Calculations on La3CuCl3 [I4132] with r2SCAN+rVV10 (remark: the magnetic order is undecided) yield a largest atom-resolved magnetic moment of 0.06 Bohr magnetons, a spontaneous magnetization of 0.04 T, an absolute DOS spin polarization at E$_F$ of 4 % and a magnetic energy difference ΔE = E$_{other}$ − E$_{FM}$ (lowest-energy other order) of 0.0 meV per magnetic atom.
With r2SCAN, we obtain for Sc5Zn2Sb [Cmcm] (remark: the magnetic order is undecided) a largest atom-resolved magnetic moment of 0.24 Bohr magnetons, a spontaneous magnetization of 0.10 T, an absolute DOS spin polarization at E$_F$ of 18 % and a magnetic energy difference ΔE = E$_{other}$ − E$_{FM}$ (lowest-energy other order) of 3 meV per magnetic atom.
With r2SCAN, we obtain for ScTaC [R$\bar{3}$m, #166] (remark: the magnetic order is undecided) a largest atom-resolved magnetic moment of 0.07 Bohr magnetons, a spontaneous magnetization of 0.08 T and an absolute DOS spin polarization at E$_F$ of 33 %.
With r2SCAN, we obtain for La$_4$Fe$_3$IrSi$_4$ [P$\bar{4}$m2, #115] a largest atom-resolved magnetic moment of 1.81 Bohr magnetons, a spontaneous magnetization of 0.01 T and an absolute DOS spin polarization at E$_F$ of 3 %.
With r2SCAN, we obtain for NaFe$_3$Al$_9$ [C2/m, #12] a largest atom-resolved magnetic moment of 2.08 Bohr magnetons, a spontaneous magnetization of 0.32 T, an absolute DOS spin polarization at E$_F$ of 29 % and a magnetic energy difference ΔE = E$_{other}$ − E$_{FM}$ (lowest-energy other order) of 20 meV per magnetic atom.
Calculations on Ba$_8$In$_2$Ga [P$\bar{1}$, #2] with r2SCAN yield a largest atom-resolved magnetic moment of 0.26 Bohr magnetons, a spontaneous magnetization of 0.02 T, an absolute DOS spin polarization at E$_F$ of 99 % and a magnetic energy difference ΔE = E$_{other}$ − E$_{FM}$ (lowest-energy other order) of 9 meV per magnetic atom.
Calculations on Ba$_3$FeNb$_2$O$_9$ [C2/m, #12] with r2SCAN+U yield a largest atom-resolved magnetic moment of 3.47 Bohr magnetons, a spontaneous magnetization of 0.00 T and a magnetic energy difference ΔE = E$_{other}$ − E$_{FM}$ (lowest-energy other order) of -3.8 meV per magnetic atom.
Calculations on Fe8Ga2Si [C2/m] with r2SCAN yield a largest atom-resolved magnetic moment of 2.70 Bohr magnetons, a spontaneous magnetization of 1.78 T, an absolute DOS spin polarization at E$_F$ of 39 % and a magnetic energy difference ΔE = E$_{other}$ − E$_{FM}$ (lowest-energy other order) of 52 meV per magnetic atom.
Calculations on Y$_9$Mg$_4$Co [P6$_3$/mmc, #194] with r2SCAN yield a largest atom-resolved magnetic moment of 0.42 Bohr magnetons, a spontaneous magnetization of 0.04 T, an absolute DOS spin polarization at E$_F$ of 18 % and a magnetic energy difference ΔE = E$_{other}$ − E$_{FM}$ (lowest-energy other order) of 17 meV per magnetic atom.
Calculations on hexagonal FeGe with r2SCAN+rVV10 (remark: the magnetic order is undecided) yield a largest atom-resolved magnetic moment of 2.29 Bohr magnetons, a spontaneous magnetization of 0.00 T, an absolute DOS spin polarization at E$_F$ of 0.00 % and a magnetic energy difference ΔE = E$_{other}$ − E$_{FM}$ (lowest-energy other order) of -2 meV per magnetic atom. Experiment gives it an ordered moment of 1.7 μB (for Fe, roughly). Experiment gives FeGe (B20, P213) a saturation moment per atom of 0.5 μB (bulk, field-saturated helimagnet).
With r2SCAN, we obtain for L12 MnNi$_3$ [Pm$\bar{3}$m, #221] a largest atom-resolved magnetic moment of 3.54 Bohr magnetons, a spontaneous magnetization of 1.45 T and an absolute DOS spin polarization at E$_F$ of 30 %. In the lab, it shows an ordered moment of 3.18 μB (Cu3Au type, ordered, for Mn, 298 K, neutron diffraction) and a saturation magnetisation of 1 T (L1_2).
With r2SCAN, we obtain for TiO [Fm$\bar{3}$m, #225] a largest atom-resolved magnetic moment of 0.83 Bohr magnetons, a spontaneous magnetization of 0.00 T, an absolute DOS spin polarization at E$_F$ of 0.00 % and a magnetic energy difference ΔE = E$_{other}$ − E$_{FM}$ (lowest-energy other order) of -39 meV per magnetic atom.
Calculations on Zr4AlN2 [P63/mmc] with r2SCAN (remark: the magnetic order is undecided) yield a largest atom-resolved magnetic moment of 0.07 Bohr magnetons, a spontaneous magnetization of 0.06 T and an absolute DOS spin polarization at E$_F$ of 30 %.
With r2SCAN, we obtain for Fe$_2$Ga [Pnma, #62] a largest atom-resolved magnetic moment of 2.66 Bohr magnetons, a spontaneous magnetization of 1.56 T, an absolute DOS spin polarization at E$_F$ of 14 % and a magnetic energy difference ΔE = E$_{other}$ − E$_{FM}$ (lowest-energy other order) of 113 meV per magnetic atom.
With r2SCAN, we obtain for ErCoC [P42/mmc] (remark: 4f moments left out) a largest atom-resolved magnetic moment of 1.31 Bohr magnetons, a spontaneous magnetization of 0.00 T, an absolute DOS spin polarization at E$_F$ of 0.00 % and a magnetic energy difference ΔE = E$_{other}$ − E$_{FM}$ (lowest-energy other order) of -61 meV per magnetic atom.
Calculations on Sr5Ni2Sb [I4/mcm] with r2SCAN (remark: the magnetic order is undecided) yield a largest atom-resolved magnetic moment of 0.05 Bohr magnetons, a spontaneous magnetization of 0.01 T and an absolute DOS spin polarization at E$_F$ of 3 %.
With r2SCAN, we obtain for FeNi$_5$P [P4/mmm, #123] a largest atom-resolved magnetic moment of 3.37 Bohr magnetons, a spontaneous magnetization of 0.00 T, an absolute DOS spin polarization at E$_F$ of 0.00 % and a magnetic energy difference ΔE = E$_{other}$ − E$_{FM}$ (lowest-energy other order) of -22 meV per magnetic atom.
With r2SCAN, we obtain for Ca$_5$Ge$_2$Bi [I4/mcm, #140] (remark: the magnetic order is undecided) a largest atom-resolved magnetic moment of 0.06 Bohr magnetons, a spontaneous magnetization of 0.05 T and an absolute DOS spin polarization at E$_F$ of 32 %.
Calculations on TaV3 [Fm-3m] with r2SCAN yield a largest atom-resolved magnetic moment of 1.12 Bohr magnetons, a spontaneous magnetization of 0.00 T, an absolute DOS spin polarization at E$_F$ of 0.00 % and a magnetic energy difference ΔE = E$_{other}$ − E$_{FM}$ (lowest-energy other order) of -42 meV per magnetic atom.
With r2SCAN, we obtain for BaCu$_4$O$_4$ [P4/nbm, #125] (remark: the magnetic order is undecided) a largest atom-resolved magnetic moment of 0.37 Bohr magnetons, a spontaneous magnetization of 0.18 T, an absolute DOS spin polarization at E$_F$ of 95 % and a magnetic energy difference ΔE = E$_{other}$ − E$_{FM}$ (lowest-energy other order) of 0.0 meV per magnetic atom.
Calculations on Ti$_3$Zn$_2$Al$_2$ [I4/mmm, #139] with r2SCAN (remark: the magnetic order is undecided) yield a largest atom-resolved magnetic moment of 0.79 Bohr magnetons, a spontaneous magnetization of 0.00 T, an absolute DOS spin polarization at E$_F$ of 0.00 % and a magnetic energy difference ΔE = E$_{other}$ − E$_{FM}$ (lowest-energy other order) of 0.0 meV per magnetic atom.
Calculations on Fe$_5$Ge [P$\bar{3}$m1, #164] with r2SCAN yield a largest atom-resolved magnetic moment of 2.79 Bohr magnetons, a spontaneous magnetization of 2.09 T, an absolute DOS spin polarization at E$_F$ of 47 % and a magnetic energy difference ΔE = E$_{other}$ − E$_{FM}$ (lowest-energy other order) of 66 meV per magnetic atom.
Calculations on Pd$_7$Cu [Fm$\bar{3}$m, #225] with r2SCAN (remark: the magnetic order is undecided) yield a largest atom-resolved magnetic moment of 0.28 Bohr magnetons, a spontaneous magnetization of 0.18 T, an absolute DOS spin polarization at E$_F$ of 26 % and a magnetic energy difference ΔE = E$_{other}$ − E$_{FM}$ (lowest-energy other order) of 4 meV per magnetic atom.
Calculations on LiNiC$_3$O$_6$ [P$\bar{3}$1m, #162] with r2SCAN+U yield a largest atom-resolved magnetic moment of 1.69 Bohr magnetons, a spontaneous magnetization of 0.00 T and a magnetic energy difference ΔE = E$_{other}$ − E$_{FM}$ (lowest-energy other order) of -20 meV per magnetic atom.